Simulation summary

Q: What does MACE-MPA-0 (machine-learned potential) give for ZrCrN2 in P4/mmm, #123 (remark: without LO-TO splitting)?
A: The ω_max(Γ) is 485 cm^-1.

Q: What does SevenNet-l3i5 (machine-learned potential) give for Sr2NbSnO6 in C2/m, #12 (remark: without LO-TO splitting)?
A: The ω_max(Γ) is 499 cm^-1.

Task: estimate the DFT-PBE result for InPO3 in R32, #155 (remark: without LO-TO splitting).
Answer: ω_max(Γ) 498 cm^-1

Q: What does MACE-MPA-0 (machine-learned potential) give for WMoGe2Si2 in P4/mmm, #123 (remark: without LO-TO splitting)?
A: The ω_max(Γ) is 378 cm^-1.

Task: estimate the rev-vdW-DF2 result for SiGeC2 in P-6m2 (-0.75% biaxial strain in the (10-10) plane) (remark: without LO-TO splitting).
Answer: ω_max(Γ) 921 cm^-1

Q: What does MACE-MPA-0 (machine-learned potential) give for SnP2 in Pa-3, #205 (remark: without LO-TO splitting)?
A: The ω_max(Γ) is 432 cm^-1.

Task: estimate the non-SCC DFTB (tight binding) result for SiO2 in P6422 (+0.8% biaxial strain in the (0001) plane) (remark: without LO-TO splitting).
Answer: ω_max(Γ) 1204 cm^-1
In the lab, unstrained SiO2 (P42/mnm) shows a highest zone-centre phonon of 966.2 cm⁻¹ (Raman).

Q: What does revPBE give for HfCr2 in Fd-3m (remark: without LO-TO splitting)?
A: The ω_max(Γ) is 348 cm^-1.

Q: What does MACE-MPA-0 (machine-learned potential) give for Ba2TiPbO6 in P4/mmm, #123 (remark: without LO-TO splitting)?
A: The ω_max(Γ) is 643 cm^-1.

Q: What does DFT-PBEsol give for GaBAs2 in R3m (remark: without LO-TO splitting)?
A: The ω_max(Γ) is 638 cm^-1.

Q: What does DFT-PBE give for AlWN2 in P-3m1, #164 (remark: without LO-TO splitting)?
A: The ω_max(Γ) is 706 cm^-1.

Task: estimate the DFT-PBEsol result for SnSi3O8 in Cmmm (remark: without LO-TO splitting).
Answer: ω_max(Γ) 893 cm^-1

Task: estimate the MACE-MPA-0 (machine-learned potential) result for InNa7O4 in P2/m, #10 (remark: doubtful: it relaxed to a cell whose proportions differ from the given one's by over 8%; without LO-TO splitting).
Answer: ω_max(Γ) 438 cm^-1

Q: What does DFT-PBE give for Ge3Si in R3m (-2% biaxial strain in the (10-10) plane) (remark: without LO-TO splitting)?
A: The ω_max(Γ) is 400 cm^-1.

Task: estimate the DFT-PBE result for rutile GeO2 in P42/mnm (remark: without LO-TO splitting).
Answer: ω_max(Γ) 786 cm^-1
Experimentally, it has a highest zone-centre phonon of 873 cm⁻¹ (rutile-type, 300 K, micro-Raman spectroscopy).

Task: estimate the MACE-MPA-0+D3(BJ) (machine-learned potential) result for chalcopyrite AgInS2 in I-42d (remark: without LO-TO splitting).
Answer: ω_max(Γ) 312 cm^-1

Task: estimate the Tersoff (force field) result for GeSi3 in P-4m2 (-4.5% biaxial strain in the (001) plane) (remark: without LO-TO splitting).
Answer: ω_max(Γ) 549 cm^-1
In experiments on Si0.75Ge0.25 (diamond-type random alloy, Fd-3m), the highest zone-centre phonon is 502 cm⁻¹ (film, 300 K, Raman scattering).

Task: estimate the PET-OMAD-S+D3(BJ) (machine-learned potential) result for Al3PAsSb in P3m1, #156 (uniaxial [11-20] strain of -1%) (remark: without LO-TO splitting).
Answer: ω_max(Γ) 432 cm^-1

Task: estimate the MACE-MPA-0 (machine-learned potential) result for Ni2InAl3 in Fmm2 (remark: without LO-TO splitting).
Answer: ω_max(Γ) 298 cm^-1

Q: What does PET-OMAD-S+D3(BJ) (machine-learned potential) give for Mg2Cd2SeTe3 in Fmm2 (remark: without LO-TO splitting)?
A: The ω_max(Γ) is 284 cm^-1.

Q: What does DFT-PBEsol give for wurtzite BeO in P6_3mc, #186 (uniaxial ε_[0001] = +3%, ε⊥ = 0) (remark: without LO-TO splitting)?
A: The ω_max(Γ) is 852 cm^-1.
In the lab, unstrained BeO (bromellite, P63mc) shows a highest zone-centre phonon of 1097 cm⁻¹ (Raman).

Task: estimate the SevenNet-0 (machine-learned potential) result for Sr6CN2Te in P4/mmm, #123 (remark: without LO-TO splitting).
Answer: ω_max(Γ) 404 cm^-1

Q: What does DFT-PBEsol give for ilmenite NaSbO3 in R-3, #148 (remark: without LO-TO splitting)?
A: The ω_max(Γ) is 642 cm^-1.

Q: What does PET-OMAD-S (machine-learned potential) give for HgZnGaP2 in P2/m (remark: without LO-TO splitting)?
A: The ω_max(Γ) is 390 cm^-1.